DFT results

| Compound | Symmetry | Theory | Result | expt. |
|---|---|---|---|---|
| Mg5Sb3 | Cm, no. 8 | DFT-HSE06 | calculated least direct gap 1.08 eV; calculated band gap with spin-orbit coupling 0.78 eV; calculated least direct gap with spin-orbit coupling 1.07 eV | - |
| cesium indium diphosphate (CsInP2O7) | P21/c, no. 14 | DFT-HSE06 | calculated least direct gap 6.11 eV; calculated band gap with spin-orbit coupling 5.99 eV | - |
| Co5(HPO4)2(PO4)2·4H2O | C2/c | DFT-HSE06 | calculated least direct gap 4.85 eV | - |
| KPuO5As | C2/c, no. 15 | DFT-HSE06 | calculated least direct gap 2.75 eV | - |
| SrLiB9O15 | R3c, no. 161 | DFT-r2SCAN | calculated least direct gap 6.23 eV | - |
| BiEu2SrNa3Sb2 | Amm2, no. 38 | r2SCAN+rVV10 | calculated least direct gap 0.19 eV; calculated band gap with spin-orbit coupling 0.09 eV | - |
| LiAgNiF4 | Imma | DFT-HSE06 | calculated least direct gap 4.13 eV | - |
| AgAl3B4O12 | R32, no. 155 | DFT-HSE06 | calculated least direct gap 0.32 eV | - |
| CdSr2TeO6 | P21/c, no. 14 | DFT-HSE06 | calculated least direct gap 3.58 eV; calculated band gap with spin-orbit coupling 3.53 eV; calculated least direct gap with spin-orbit coupling 3.58 eV | band gap = 3.8 eV (powder, diffuse reflectance) |
| Al9Si2O19B | Cm, no. 8 | DFT-r2SCAN | calculated least direct gap 5.78 eV | - |
| Bi2Mo2O13Te2 | P-1, no. 2 | DFT-HSE06 | calculated least direct gap 3.88 eV; calculated band gap with spin-orbit coupling 3.60 eV; calculated least direct gap with spin-orbit coupling 3.67 eV | - |
| C19H14F2O5 | P-1, no. 2 | DFT-HSE06 | calculated least direct gap 3.64 eV; calculated band gap with spin-orbit coupling 3.63 eV | - |
| Cs2Th(AsO4)2 | I41/amd | DFT-HSE06 | calculated least direct gap 5.55 eV; calculated band gap with spin-orbit coupling 5.36 eV; calculated least direct gap with spin-orbit coupling 5.41 eV | - |
| C9H11N3O2 | Cc, no. 9 | DFT-HSE06 | calculated least direct gap 3.89 eV; calculated band gap with spin-orbit coupling 3.84 eV | - |
| Li5NiCl8 | Cmmm | DFT-HSE06 | calculated least direct gap 1.32 eV | - |
| KBC9N3F5 | P21/c, no. 14 | DFT-HSE06 | calculated least direct gap 5.34 eV; calculated band gap with spin-orbit coupling 5.34 eV | - |
| CsCmW2O8 | C2/c | DFT-HSE06 | calculated least direct gap 5.05 eV; calculated band gap with spin-orbit coupling 4.40 eV | - |
| YRbSi2O6 | C2/c, no. 15 | DFT-HSE06 | calculated least direct gap 6.82 eV; calculated band gap with spin-orbit coupling 6.82 eV | - |
| Ga2HgTe2S2 | C2, no. 5 | DFT-HSE06 | calculated least direct gap 1.60 eV; calculated band gap with spin-orbit coupling 1.45 eV; calculated least direct gap with spin-orbit coupling 1.49 eV | - |
| Rb4OBrCl | Cmcm | DFT-HSE06 | calculated least direct gap 1.70 eV; calculated band gap with spin-orbit coupling 1.70 eV | - |
| Ca2Ni3O8 | C2/m | DFT-HSE06 | calculated least direct gap 2.69 eV; calculated band gap with spin-orbit coupling 2.47 eV | - |
| V2YCaO6 | P21, no. 4 | DFT-HSE06 | calculated least direct gap 2.07 eV | - |
| NpAlLaO6 | P-31c, no. 163 | DFT-HSE06 | calculated least direct gap 3.75 eV | - |
| C9H10N4O2 | P-1 | DFT-HSE06 | calculated least direct gap 3.05 eV; calculated band gap with spin-orbit coupling 3.05 eV | - |
| C8H5F2N3S | P21/c, no. 14 | DFT-HSE06 | calculated least direct gap 3.59 eV; calculated band gap with spin-orbit coupling 3.59 eV | - |
| Sr2FeGe2O7 | P21212 | r2SCAN+U | calculated least direct gap 1.48 eV | - |
| C16H15ClN4O2 | P-1, no. 2 | DFT-HSE06 | calculated least direct gap 2.75 eV; calculated band gap with spin-orbit coupling 2.75 eV | - |
| PuBi2Li3S6 | C2/m, no. 12 | DFT-r2SCAN | calculated least direct gap 0.99 eV; calculated band gap with spin-orbit coupling 0.68 eV | - |
| GaLi3Cs2S4 | Ibam, no. 72 | DFT-HSE06 | calculated least direct gap 4.34 eV; calculated band gap with spin-orbit coupling 4.34 eV | - |
| C15H10ClFO3S | P-1, no. 2 | DFT-HSE06 | calculated least direct gap 4.25 eV; calculated band gap with spin-orbit coupling 4.21 eV | - |
| C15H8F5NO3 | P21 | r2SCAN+rVV10 | calculated least direct gap 3.62 eV | - |
| CoYSrO4 | Cmcm, no. 63 | DFT-HSE06 | calculated least direct gap 2.75 eV; calculated band gap with spin-orbit coupling 2.72 eV | - |